DFT results

Q: What does DFT-HSE06 give for CoIrNiSi6 (space group P3m1)?
A: The density of states within about 0.2 eV of the Fermi level is 0.172 states/eV per atom.

Q: What does DFT (LDA) give for Hg3ZnTe4 (space group R3m)?
A: The bulk modulus is 54 GPa.

Task: estimate the rev-vdW-DF2 result for POCl3 (space group Pmn21) (remark: doubtful: two programs disagree under rev-vdW-DF2).
Answer: volume 27.7 Å³ per atom

Q: What does DFT (LDA) give for Co2Ga2Ge (space group P-3m1) ((0001) biaxial strain, ε = +2%)?
A: The calculated band gap is 0.00 eV.

Task: estimate the SevenNet-l3i5 (machine-learned potential) result for MoWIr6Ge8 (space group R3) (at 12 GPa).
Answer: volume 14.3 Å³ per atom

Q: What does r2SCAN+D3(BJ) give for Rb2I3BrF2 (space group I4mm)?
A: The hole mass (harmonic mean over directions) is 1.232 m_e.

Task: estimate the DFT-HSE06 result for 1:2 ordered perovskite barium magnesium tantalate (at 6 GPa).
Answer: calculated band gap 4.96 eV

Task: estimate the r2SCAN+rVV10 result for B2 PdAl (space group Pm-3m) (under uniaxial strain of -0.5% in the [111] direction).
Answer: density of states within about 0.2 eV of the Fermi level 0.298 states/eV per atom, mean Fermi velocity 11.02 10⁵ m/s, energy relative to the unstrained cell 0.288 meV/atom and uniaxial stress, positive in tension -1.321 GPa

Q: What does DFT-PBEsol give for CsBe4As3 (space group P4/mmm)?
A: The volume is 18.3 Å³ per atom.

Q: What does DFT-HSE06 give for Sc4As2Se3 (space group C2/m) (under uniaxial strain of +1.5% in the [010] direction)?
A: The calculated smallest direct gap is 1.096 eV, the energy relative to the unstrained cell is 1.646 meV/atom and the uniaxial stress, positive in tension is 1.554 GPa.

Task: estimate the DFT-r2SCAN result for Hf3Ti3CoSeS (space group P-6).
Answer: calculated band gap 0.00 eV

Task: estimate the PET-OMat-S (machine-learned potential) result for AlGa2 (space group I4/mmm).
Answer: energy of formation 0.04 eV per atom

Task: estimate the DFT-r2SCAN result for Zr2Pt6B (space group Fm-3m).
Answer: volume 15.7 Å³ per atom

Task: estimate the PET-OMat-S (machine-learned potential) result for Au5AgSb (space group P4/mmm).
Answer: volume 20.2 Å³ per atom

Q: What does DFT-HSE06 give for PbOsF6 (space group R-3)?
A: The net moment is 0.25 μB per atom.

Q: What does r2SCAN+rVV10 give for WSn3S4Te4 (space group P-6m2) (constrained to the WMo3S4Te4 lattice)?
A: The density of states within about 0.4 eV of the Fermi level is 0.408 states/eV per atom.

Q: What does GW (G₀W₀@PBE) give for ordered SrTe0.75S0.25 (space group Pm-3m)?
A: The calculated smallest direct gap is 2.844 eV.

Task: estimate the DFT-PBEsol result for Lu3CP (space group Cmcm).
Answer: elastic Debye temperature 313.5 K

Q: What does MS1 give for palmierite-type Ba3Nb2O8?
A: The volume is 17.7 Å³ per atom.
Experiment gives it a volume of 17.29 Å³/atom (diffraction).

Q: What does PET-OMat-S (machine-learned potential) give for IrBiS (space group P213) (under uniaxial strain of -3.6% in the [001] direction)?
A: The energy relative to the unstrained cell is 17.66 meV/atom and the uniaxial stress, positive in tension is -7.884 GPa.

Task: estimate the DFT-r2SCAN result for La2PdZnSb2O2 (space group P-4m2).
Answer: volume 21.2 Å³ per atom

Q: What does DFT-PBEsol give for Li2Al2SiS6 (space group Cc)?
A: The bulk modulus is 34 GPa.

Q: What does DFT-PBEsol give for ScCuO3 (space group R-3c) (on the lattice of GdCuO3)?
A: The mean distance to the nearest neighbour is 2.008 Å and the mean distance from the Sc site to its 3 nearest neighbours is 2.069 Å.

Q: What does DFT-PBEsol give for GeC (space group P3m1) (at 6 GPa)?
A: The mean electron mass is 0.46 electron masses.